Computed values

## Ti5Ge2Bi (I4/mcm)
r²SCAN results
Bi quadrupolar coupling constant C_Q (absolute value): 148 MHz
highest NQR transition frequency for Bi: 24.7 MHz

## PKU-5 (Al4B6O15)
r²SCAN results
per-atom electron population of the occupied Al(3p) states: 0.7
Al 3p-band center vs. VBM (occupied states): -4.50 eV
per-atom electron population of the occupied B(2p) states: 1.1
B 2p-band center vs. VBM (occupied states): -4.83 eV
per-atom electron population of the occupied O(2p) states: 5.0
O 2p-band center vs. VBM (occupied states): -3.12 eV

## cerium yttrium nitride (Ce₃Y₅N₈) (R-3m)
r²SCAN results
formation enthalpy: -1.85 eV per atom

## La3Cu2Si4 (C2/m)
r²SCAN results
density of states at the Fermi energy: 0.41 per eV per atom

## LiTlTeS3 (Cmcm)
r²SCAN results
interband imaginary permittivity ε″ at 3 eV: 16
interband imaginary permittivity ε″ at 5 eV: 6.1

## Li4SiO4 (Cmcm)
r²SCAN results
G-modulus: 59.8 GPa
Young's modulus E: 149 GPa
Poisson's ratio: 0.25
crystal density: 2.48 g/cm^3
bulk modulus B: 97.9 GPa
universal elastic anisotropy (A_U): 0.04
measured: Li4SiO4 (P21/m): Young's modulus 138 GPa (ceramic), Poisson's ratio 0.24 (polycrystal, 293 K, 10% porosity), density 2.39 g/cm³ (theoretical density)

## cesium lanthanum cerium selenide (Cs₃La₂CeSe₆) (C2/m)
r2SCAN+rVV10 results
net magnetization: 0.027 T

## Gd₃Tl₅ intermetallic (Cmcm)
r²SCAN results
per-atom electron population of the occupied Gd(5d) states: 2.1
Gd 5d-band center vs. E_F (occupied states): -2.00 eV
per-atom electron population of the occupied Gd(4f) states: 7.0
Gd 4f-band center vs. E_F (occupied states): -5.90 eV
per-atom electron population of the occupied Tl(6s) states: 1.3
Tl 6s-band center vs. E_F (occupied states): -6.60 eV

## Sc₄MgRh₅ intermetallic (P4/mmm)
r²SCAN results
density of states at the Fermi energy: 0.26 per eV per atom

## TlCu(SO₄)(OH) (P2₁/m)
r2SCAN+U+rVV10 results
volume: 12.5 Å3/atom
measured: volume 12.96 Å³/atom (diffraction)

## potassium barium bismuth oxide (KBa₂Bi₂O₇) (I4mm)
r²SCAN results
L*: 40
a*: 25
b* value: -4
CIE 1976 a,b chroma: 26

## Sc8As4PS3 (R-3m)
r²SCAN results
per-atom electron population of the occupied Sc(3d) states: 1.8
Sc 3d-band center vs. E_F (occupied states): -3.39 eV
per-atom electron population of the occupied As(4s) states: 1.6
As 4s-band center vs. E_F (occupied states): -11.49 eV
per-atom electron population of the occupied As(4p) states: 4.1
As 4p-band center vs. E_F (occupied states): -3.32 eV

## C₁₂H₆CdF₂N₂O₄ (C2/c)
r2SCAN+rVV10 results
volume: 10.3 Å3/atom

## rubidium protactinium fluoride (Rb₂PaF₆) (P4₂/mnm)
r²SCAN results
average QTAIM atomic volume of Rb: 27.1 Å³
average QTAIM atomic volume of Pa: 18.6 Å³
average QTAIM atomic volume of F: 19.2 Å³

## LaMg₅ intermetallic (Cmmm)
r²SCAN results
V_zz at the La nucleus: 3.52 ×10²¹ V/m²
η of the EFG at La: 0.77
La quadrupolar coupling constant C_Q (absolute value): 17.5 MHz
highest NQR transition frequency for La: 3.52 MHz

## K4NiF6 (R-3c)
r2SCAN+U results
E_hull: 11 meV/atom
crystal density: 3.05 g/cm^3

## hexagonal Bi₂Ge₂Te₅ (P-3m1)
r2SCAN+rVV10 results
per-atom electron population of the occupied Te(5s) states: 1.8
Te 5s-band center vs. VBM (occupied states): -11.02 eV
per-atom electron population of the occupied Te(5p) states: 4.3
Te 5p-band center vs. VBM (occupied states): -2.54 eV

## RuAuZn (P4/nmm)
r²SCAN results
d_NN(Ru–Ru): 2.56 Å
d_NN(Ru–Zn): 2.68 Å
d_NN(Au–Zn): 2.77 Å

## Sc3Ru3SiP2 (P-62m)
r²SCAN results
per-atom electron population of the occupied Sc(3d) states: 1.9
Sc 3d-band center vs. E_F (occupied states): -2.82 eV
per-atom electron population of the occupied Ru(4d) states: 7.5
Ru 4d-band center vs. E_F (occupied states): -2.66 eV
per-atom electron population of the occupied Si(3p) states: 2.8
Si 3p-band center vs. E_F (occupied states): -4.20 eV

## rubidium iridium fluoride (Rb₃IrF₇) (Cm)
r²SCAN results
average spin moment per Ir atom including induced moments: 1 Bohr magnetons

## Mg3Pd2PtGa3 (P-62m)
r²SCAN results
remark: metallic, and in good metals electrons carry most of the heat
Pugh ratio (K/G): 4.37
longitudinal sound velocity: 4.23 km s⁻¹
transverse acoustic velocity: 1.77 km s⁻¹
mean sound velocity v_m: 2.00 km s⁻¹
Debye temperature: 232 K
κ_ph,min: 0.66 W/(m K)

## LaCu2SiP (I4mm)
r²SCAN results
volume: 16.7 Å3/atom

## ScPd₆Pt intermetallic (P4/mmm)
r²SCAN results
free-carrier plasma energy without interband screening: 4.09 eV
minimum Drude plasma frequency over polarization directions: 3.83 eV
lowest plasmon energy ħω_pl: 8.41 eV
plasmonic figure of merit −ε′/ε″ at 633 nm: 0.04
fraction of incident sunlight absorbed by an opaque specimen: 36 %
T_lum (film thickness 10 nm): 18 %

## yttrium indium uranium selenide (Y₃In₃USe₈) (R-3m)
r2SCAN+rVV10 results
magnetic moment: 0.00 μB/atom